DFT results

Crystal	Space group	System	observed	Theory	Remark	Computed smallest direct band-gap energy E_g,dir [eV]
sodium peroxide (Na2O2)	P-62m, No. 189	-	-	GGA-PBE	-	2.23
ZnTe	F-43m	-	band gap = 2.2 eV (sphalerite)	r²SCAN	-	1.77
BaCoF4	Cmc2_1, No. 36	-	-	PBE+D3	-	0.74
tetraindium tritelluride (In4Te3)	Pnnm, No. 58	-	band gap = 0.48 eV (In4Se3 type, orthorhombic, direct)	HSE	-	0.62
dysprosium vanadate (DyVO4)	I4_1/amd, No. 141	-	band gap = 3.65 eV (powder, diffuse reflectance)	PBE+U	4f levels left out	2.97
rock-salt PbSe	Fm-3m	on the r2SCAN+rVV10 structure	smallest direct gap = 0.29 eV (rocksalt, 300 K)	G0W0@r2SCAN	-	0.89
Dy2S3	Pnma	on the r2SCAN structure	band gap = 1.77 eV (orthorhombic)	CAM-B3LYP	4f levels left out	4.26
Na2Mg(CO3)2	R-3	-	-	B3LYP	-	6.93
α-strontium metatantalate	-	-	band gap = 4.4 eV (orthorhombic)	HSE06+D3	-	4.95
La10OSe14	I4_1/acd, No. 142	geometry: r2SCAN-rVV10	-	G0W0@r2SCAN, plus r2SCAN's shift by spin-orbit coupling	-	2.73
Sr2CdGe2OS6	P-421m	on the r2SCAN structure	band gap = 3.13 eV (tetragonal)	CAM-B3LYP	-	6.47
niobium pentaiodide (NbI5)	P-1, No. 2	geometry: r2SCAN-rVV10	-	LC-ωPBE	-	5.72
1T-titanium diselenide	-	-	TiSe2 (P-3c1): band gap = 0.15 eV (film, 1 layer, 10 K, ARPES)	r2SCAN0	-	1.33
dicalcium magnesium disilicate (Ca2MgSi2O7)	P-42_1m, No. 113	-	-	LAK	-	5.74
platinum diselenide (PtSe2)	P-3m1, No. 164	-	-	BEEF-vdW	-	0.73
CsCl-type CsAu	Pm-3m	-	-	r2SCANh	-	2.22
antifluorite potassium telluride	-	-	-	optB86b-vdW	-	2.21
rock-salt VO	Fm-3m	on the r2SCAN+U structure	-	r2SCANh	-	3.29
cubic perovskite thallium manganese chloride	Pm-3m, No. 221	-	-	r2SCAN+U+rVV10	-	4.35
gallium(III) phosphide (GaP)	-	-	smallest direct gap = 2.89 eV (zincblende, 0 K)	B3LYP	-	2.58
zinc-blende ZnSe	F-43m	-	band gap = 2.58 eV (298 K)	r2SCAN0	-	3.41
lanthanum copper oxysulfide (LaCuOS)	P4/nmm, No. 129	-	band gap = 3.14 eV (tetragonal, direct)	HSE	-	2.99
FeSi-type RuGe	-	-	band gap = 0.15 eV (B20 cubic, ceramic, electrical resistivity)	LDA	-	0.26
rutile ferrous fluoride	P4_2/mnm, No. 136	-	-	r2SCAN0	-	4.90